Computed values

PBEsol gives MgCdTi4O8 (#216) (constrained to the MgNiTi4O8 lattice) a magnetic moment per atom of 0.09 μB per atom.
WC predicts that NbP (#109) (-2% [110] uniaxial strain) has a mean atomic volume of 15.6 Å^3/atom.
EAM (force field) gives CoPd2Ni (P3m1) a compression modulus of 167 GPa.
GFN1-xTB (tight binding) predicts that BC8 Ge (at 2 gigapascals) has a frequency of the lowest Γ-point optical mode (negative values denote imaginary frequencies) of 72.39 cm-1.
mBJ gives Pb2ZrTiO6 (#160) a direction-averaged hole mass m_h (harmonic mean) of 0.750 m_0.
r²SCAN predicts that Li6CS (P-6m2) has a DOS within ~0.2 eV of E_F of 0.089 states/eV per atom.
WC predicts that MnFeB2 (#26) has a magnetic moment per atom of 0.77 μB per atom. In the lab, MnFeB2 (alloy, Pnma) shows a saturation moment per atom of 0.6816 μB (magnetometry).
PBEsol predicts that Al4As3Sb (R3m) has a direction-averaged hole mass m_h (harmonic mean) of 0.249 m_0, a shear modulus (VRH average) of 35.95 GPa, an E_VRH of 91.31 GPa, a single-crystal elastic constant C11 of 120.3 GPa and a single-crystal elastic constant C12 of 41.54 GPa.
PBE gives ZrPtS4 (#10) an electron effective mass of 0.46 m_0.
PBE gives tetragonal LiInO2 ((001)-plane biaxial strain: +1.2%) a frequency of the lowest Γ-point optical mode (negative values denote imaginary frequencies) of 119.2 cm-1, a ⟨ε_∞⟩ of 4.486, a static refractive index n(0) averaged over directions of 2.118 and a linear birefringence (e-ray index minus o-ray index) of -0.016.
bond-order (force field) gives ordered CdSe0.5Te0.5 (#156) ((0001)-plane biaxial strain: +3%) (remark: without LO-TO splitting) a highest-frequency Γ mode without LO–TO splitting of 206 cm-1.
revPBE predicts that In3PAsSb (#8) (remark: doubtful: it includes the strain energy of another functional's geometry) has an E_f of -0.20 eV/atom.
PBE gives zinc-blende SiGe (F-43m) (+0.75% biaxial strain in the (001) plane) (remark: without LO-TO splitting) a highest-frequency Γ mode without LO–TO splitting of 397 cm-1. Experiment gives Si0.5Ge0.5 (diamond-type random alloy, Fd-3m) a highest zone-centre phonon of 490 cm⁻¹ (film, 300 K, Raman scattering).
PBEsol gives rhombohedral BiAlO3 (#161) (-1.2% [0001] uniaxial strain) a unit-cell parameter a of 5.382 angstrom, a c-axis lattice parameter of 13.14 angstrom, a crystal density of 8.583 g/cm³, an average distance from each atom to its closest neighbor of 1.977 angstrom, a shortest O nearest-neighbour distance of 1.887 angstrom and a ⟨ε_⊥⟩ of 0.151 %. Experimentally, unstrained BiAlO3 (R3c) has a = 5.375, c = 13.391 Å (powder). Experimentally, unstrained BiAlO3 (perovskite, R3c) has a density of 8.201 g/cm³ (from unit-cell volume).
LDA gives ZrSn4S10 (P-3m1) (remark: doubtful: it includes the strain energy of another functional's geometry) an E_f of -0.74 eV/atom.
PW91 predicts that an ultrathin sheet of PbSe (biaxial in-plane strain ε = +2%) has a direction-averaged hole mass m_h (harmonic mean) of 0.157 m_0, an elastic strain energy of 8.533 meV atom⁻¹ and a mean in-plane stress (σ_xx + σ_yy)/2 (negative in compression) of 1.341 N/m.